TaWC2 [Imm2], on the lattice of TaWN2 by PBEsol → bulk elastic modulus 419 GPa
Ru2Y2O7 pyrochlore, -3% biaxial strain parallel to (001), zero out-of-plane strain by r²SCAN (remark: doubtful) → total energy per atom referenced to zero strain 35.54 meV/atom
monoclinic ZnCu2SiS4 [Pc], ε_biax = -4.5% in the (001) plane by GW (G₀W₀@r²SCAN) → theoretical direct gap Eg,dir 2.565 eV [lab value: unstrained ZnCu2SiS4 (wurtz-stannite, Pmn21): smallest direct gap 3.32 eV (300 K)]
B1 BeO by HSE06@PBE → theoretical E_gap 10.3 eV [lab value: BeO (wurtzite, P63mc): band gap 10.6 eV]
tetragonal Pt4Rh5 [I4/mmm], uniaxial strain ∥ [110]: -0.75% by SevenNet-l3i5 (machine-learned potential) → average volume per atom 15 A^3/atom
HgScAlSe2Te2 [C2] by WC (remark: doubtful: it includes the strain energy of another functional's geometry) → heat of formation -0.7 eV/atom
Rb2TeO2F4 [I4/m], -0.75% uniaxial strain along [100] by HSE06 → theoretical E_gap 5.4 eV
tetragonal InRh2Nb2 [I4/mmm] by PBEsol+DMFT → long-time d-shell moment in the paramagnet (maximum over sites) 0.116 μB, maximum instantaneous local moment of a d shell 1.718 μB, mass enhancement m*/m 1.126